At the DFT-PBEsol level, the (110) surface of alpha-CuInSe2 (4.1 Å slab) shows an ionization energy of 5.3 eV. In the lab, CuInSe2 (I-42d) shows an ionisation energy of 5.65 eV (single crystal, (011) face, photoelectron spectroscopy).
At the DFT-PBEsol level, rutile ZnF2 (space group P42/mnm, tetragonal) shows a calculated widest band gap in the vicinity of the Fermi level of 3.356 eV and a calculated energy gap between occupied and unoccupied states of 3.356 eV. Experiment gives ZnF2 (P42/mnm) a band gap of 7.0 eV.
At the GFN1-xTB (tight binding) level, neutral H in an interstitial position (H_i) in hexagonal MoSSe (space group P-6m2, hexagonal) (24-atom simulation cell) (remark: doubtful: it relaxed to a cell whose proportions differ from the given one's by over 8%) shows a calculated widest band gap in the vicinity of the Fermi level of 0.824 eV and a calculated energy gap between occupied and unoccupied states of 0.000 eV. Experiment gives MoSSe (P3m1) a band gap of 1.96 eV (film, 1 layer, 13 K, scanning tunnelling spectroscopy).
According to DFT-PBEsol, tetragonal Hf3ZrO8 (space group I-42m, tetragonal) (remark: doubtful: it includes the strain energy of another functional's geometry) has an excess enthalpy over a mechanical mixture of P42/nmc ZrO2 and P42/nmc HfO2 of 0.170 meV/atom.